Computed values

| formula | symmetry | case | functional | remark | result | lab value |
|---|---|---|---|---|---|---|
| Sr3HfTi2O9 | P4/mmm | at 8 GPa | DFT (PBE) | - | electron effective mass m* 0.63 mₑ | - |
| MoW5N6 | Imm2 | +4.5% biaxial strain in the (001) plane | DFT (r2SCAN) | - | mean atomic volume 11.1 Å^3/atom | - |
| MoNiBa2Se6 | Fm-3m | at 6 GPa | DFT (PBE) | - | DOS near E_F (about ±0.2 eV) 0.741 states/eV per atom | - |
| Sc3InN4 | Cmmm | +2.4% biaxial strain in the (001) plane, other dimensions held | DFT (PBE) | - | electron effective mass m* 0.31 mₑ | - |
| NaBrF | I4/mmm | - | DFT-LDA | - | mean atomic volume 17.9 Å^3/atom | - |
| KSbSe2 | P2/c | +3% uniaxial strain along [001] | HSE06@PBE | - | calculated E_g 1.83 eV | - |
| antiperovskite InCo3N | - | - | WC | - | DOS near E_F (about ±0.2 eV) 0.638 states/eV per atom; near-E_F spin polarization -29.07 %; largest atomic spin magnetic moment 0.861 μ_B | - |
| Zn3SiO5 | P4/nmm | - | MACE-MPA-0 (machine-learned potential) | - | polycrystalline shear modulus in the Voigt-Reuss-Hill approximation 51.89 GPa; VRH-averaged elastic modulus E 139.3 GPa; C11 215.6 GPa; C12 101.7 GPa; C13 115.5 GPa; C33 234.2 GPa | - |
| lutetium monosulfide | P63/mmc | - | r2SCAN+D3(BJ) | - | DOS near E_F (about ±0.2 eV) 0.500 states/eV per atom; average Fermi velocity 5.108 10⁵ m/s; E − E_rocksalt 105.8 meV per atom | - |
| TiZr3N4 | P4/mmm | +1.5% biaxial strain in the (001) plane, other dimensions held | PET-MAD-S 1.6 (machine-learned potential) | without LO-TO splitting | highest Γ-point phonon frequency 588 cm-1 | - |
| LaPt2GeSn | Pmm2 | +1.5% uniaxial strain along [001] | DFT (PBEsol) | - | mean atomic volume 20.7 Å^3/atom | - |
| MnTa | Cmmm | - | DFT (PBE) | - | magnetic moment 0.30 μB per atom | - |
| Sn3HfO6 | P4/mmm | - | optB88-vdW | - | mean atomic volume 14.1 Å^3/atom | - |
| pyrite-type nickel diarsenide | Pa-3 | - | PET-OMAD-S (machine-learned potential) | - | mean atomic volume 15.6 Å^3/atom | volume 16.01 Å³/atom (diffraction) |
| TiO2 | P42/nmc | - | DFT (r2SCAN) | - | mean atomic volume 9.8 Å^3/atom | TiO2 (P42/mnm): volume 10.40 Å³/atom (diffraction) |
| zinc-blende AlAs | F-43m | - | DFT (PBE) | without LO-TO splitting | highest Γ-point phonon frequency 346 cm-1 | highest zone-centre phonon 363 cm⁻¹ (zinc blende, Raman) |
| Bi2S2ICl | Pmn21 | - | HSE06@PBE | - | calculated E_g 2.57 eV | - |
| K2HF | P4/mmm | +1% biaxial strain in the (110) plane | PET-MAD-S 1.6 (machine-learned potential) | - | strain energy 0.780 meV per atom; average of the two in-plane principal stresses (tension taken as positive) 0.590 GPa | - |
| WTaS3Se | P3m1 | -0.5% biaxial strain in the (0001) plane | DFT (PBE) | - | DOS near E_F (about ±0.2 eV) 0.405 states/eV per atom | - |
| TiHfSr2O6 | I4/m | - | DFT (PBE) | doubtful | reciprocal of the direction-averaged inverse hole effective mass 1.701 mₑ | - |
| Zr2MoN3 | P-3m1 | on the lattice of HfZr2N3 | optB88-vdW | - | DOS near E_F (about ±0.2 eV) 0.539 states/eV per atom | - |
| In4P2AsSb | Cm | - | GFN1-xTB (tight binding) | - | lowest zone-center optical phonon frequency (negative if imaginary) -30.84 cm-1 | - |
| Tl2CaSi2 | P4mm | - | PET-OMat-S (machine-learned potential) | - | mean atomic volume 30.4 Å^3/atom | - |
| HfSi7C8 | P3m1 | - | GLLB-SC | - | electron effective mass m* 0.65 mₑ | - |
| V2SeS | Imm2 | - | DFT (PBEsol) | - | mean atomic volume 13.9 Å^3/atom | - |
| rock-salt muriate of potash | - | - | DFT (PBEsol) | - | mean electronic dielectric constant ε_∞ 2.384; static refractive index n(0) averaged over directions 1.544; refractive index difference n_e − n_o 0.000 | electronic permittivity 2.22 (from squared refractive index), refractive index 1.49 (at 1064 nm) |
| Ta3HfC4 | Pm-3m | at 7.5 GPa | PET-OMAD-S (machine-learned potential) | without LO-TO splitting | highest Γ-point phonon frequency 682 cm-1 | - |
| CoAs2 | Pnnm | - | DFT (PBEsol) | - | DOS near E_F (about ±0.2 eV) 0.343 states/eV per atom | - |
| ZnMgSe2 | P3m1 | - | DFT-LDA | - | mean atomic volume 23.8 Å^3/atom | - |
| RuCo3Ni | R3m | on the lattice of FeCo3Ni | DFT (r2SCAN) | - | DOS near E_F (about ±0.2 eV) 0.925 states/eV per atom; near-E_F spin polarization -28.73 %; largest atomic spin magnetic moment 1.884 μ_B | - |
| ReO2 | P42/mnm | - | MS2 | - | DOS near E_F (about ±0.2 eV) 0.627 states/eV per atom | - |
| WTiO5 | I4mm | - | DFT (r2SCAN) | - | lattice parameter a 5.127 Å; unit-cell parameter c 9.209 Å; density 4.276 g/cc; average nearest-neighbor distance 1.842 Å | - |